Simulation summary

Formula & Space group & Method & Remark & Mean atomic volume [Å^3/atom] & lab value \\
\hline
AuCu3-type USn3 & - & MACE-MPA-0 (machine-learned potential) & not the ground state & 25 & volume 24.38 Å³/atom (diffraction) \\
cubic rhenium trioxide & Pm-3m, No. 221 & GAM & - & 13 & volume 13.02 Å³/atom (diffraction) \\